Calculated properties

According to r²SCAN+SOC, In2NSb (P3m1, No. 156) (remark: doubtful) has a DOS within ~0.4 eV of EF of 0.352 states/eV per atom.
According to HSE, KMgBi (P4/nmm, No. 129) (at 8 GPa) has a computed band gap of 1.78 eV. In experiments on KMgBi (P4/nmm) at ambient pressure, the band gap is 0.02 eV (single crystal, 5.2 K, scanning tunnelling spectroscopy).
At the HISS level, YSc4AlN6 (Pmmm, No. 47) shows a computed direct band gap of 1.771 eV.
At the r²SCAN level, isoferroplatinum (FePt3) (+1.6% biaxial strain in the (001) plane) (remark: not the ground state) shows a DOS within ~0.2 eV of EF of 0.712 states/eV per atom, a Fermi-surface average of vF of 4.286 10⁵ m/s, a spin polarisation in the vicinity of the Fermi level of -26.05 %, a maximum site-projected spin moment of 3.587 μB, an elastic strain energy of 5.919 meV/atom and an average in-plane stress (tensile positive) of 3.997 GPa. In experiments on FePt3 (Pm-3m), the ordered moment is 3.3 μB (for Fe, in the phase with alternating ferromagnetic (110) sheets, on a bulk sample).